First-principles data

[at 0 K, the Pockels tensor] Rb2AgVSe4 [Fddd]: largest linear electro-optic coefficient at constant strain = 0.00 pm/V, constant-strain n³r normalised by the permittivity along the field for the most favourable direction = 0.00 pm/V, largest product of refractive index cubed and clamped Pockels coefficient = 0.00 pm/V
[r2SCAN meta-GGA] Ca2TiO4 [Pbam], no spin: theoretical density = 3.77 g/cc, cohesive energy (E_coh) = 6.23 eV per atom
[r2SCAN meta-GGA] LaLuCo4 [F-43m]: theoretical density = 9.75 g/cc, cohesive energy (E_coh) = 4.53 eV per atom, total DOS at the Fermi energy = 1.04 per eV per atom
[rev-vdW-DF2] Ba3GeSeS4 [R3m]: net spin moment = 0.00 μB/atom
[optB86b-vdW] Tl2PbS2 [R-3m]: theoretical density = 7.86 g/cc
[PET-MAD, by classical dynamics] åkermanite (Ca2MgSi2O7), temperature: 1600: average coefficient of linear thermal expansion between 300 K and 1600 K from MD simulations using a universal machine-learning potential = 12.2 ppm/°C
[r2SCAN meta-GGA] Pb2TmSbO6 [R-3]: formation energy per atom = -2.10 eV per atom
[DFT (PBEsol)] KBSe2 [Fddd], compare: mixture: PBEsol equilibrium volume = 24.87 Å^3/atom, E_f (PBEsol) = -0.587 eV per atom
[r2SCAN meta-GGA] chalcopyrite MgSnAs2: net spin moment = 0.00 μB/atom
[r2SCAN meta-GGA] GeS [R3m]: static relative permittivity = 9.0 [lab value: GeS (Pnma): static permittivity 25.1 (along c)]
[r2SCAN, of the electrons alone, at long wavelengths] Zn3BeTe4 [I-42m]: optical birefringence = 0.010, refr. index = 2.758
[r2SCAN+rVV10] Sr2AsI [R-3m]: theoretical density = 4.42 g/cc, energy above the convex hull of competing phases = -57 meV per atom, cohesive energy (E_coh) = 3.81 eV per atom
[r2SCAN+rVV10] ordered K0.5Li0.5BeF3 [I-42d]: calculated E_g^dir = 8.01 eV
[r2SCAN+U] NiF4 [I4_1md]: formation energy per atom = -1.41 eV per atom
[r2SCAN meta-GGA] LaTcRh2Si2 [Cmmm]: net spin moment = 0.00 μB/atom
[a learned potential, Reuss's bound at 300 K, on a structure that the potential relaxed and DFT didn't] NdEuAlO4 [I4mm]: Reuss-averaged bulk modulus B_R at 300 K (ML potential) = 163.3 GPa
[r2SCAN meta-GGA] Ag2WSe4 [I-42m]: electron density-of-states effective mass = 2.11 mₑ, minimum directional electron effective mass = 0.86 mₑ, effective electron mass m_n* in the direction of largest mass = 2.59 mₑ, energy of the next band above the CBM at the same k-point, relative to the CBM = 0.09 eV, valence-band density-of-states effective mass in r2SCAN = 3.29 mₑ, smallest principal effective mass of holes = 0.78 mₑ
[r2SCAN, of the electrons alone, at long wavelengths] BaCoIO6 [P312]: refr. index = 2.008, optical birefringence = 0.317
[r2SCAN+rVV10] Ge2ON2 [Cmc2_1]: atomic volume = 13.6 Å^3/atom [lab value: volume 13.68 Å³/atom (diffraction)]
[a learned potential, on a structure that the potential relaxed and DFT didn't] Sr2YCu3O6 [C2/m]: V_MLIP (MLIP-relaxed geometry, not DFT-relaxed) = 12.55 Å^3/atom, formation energy from a machine-learning potential on its own relaxed structure without DFT relaxation = -2.148 eV per atom, energy relative to competing phases from a machine-learning potential, on a geometry optimized with the potential but not with DFT = 75 meV per atom
[r2SCAN meta-GGA] KNO2 [Cm]: theoretical density = 1.95 g/cc, energy above the convex hull of competing phases = 16 meV per atom, cohesive energy (E_coh) = 3.81 eV per atom [lab value: density 1.915 g/cm³ (monoclinic)]
[r2SCAN+rVV10 with independent particles and HSE06's gap, at long wavelengths] CsZnPO4 [Pnma]: Δn(ω→0) in the IPA = 0.013, n(0) (IPA) = 1.62
[DFT-LDA] RbCaAs [P4/nmm]: calculated bandgap energy = 1.40 eV
[time-dependent r2SCAN] hexagonal BaVS3 [P6_3/mmc]: energy loss at the strongest EEL peak by time-dependent density functional theory = 23.7 eV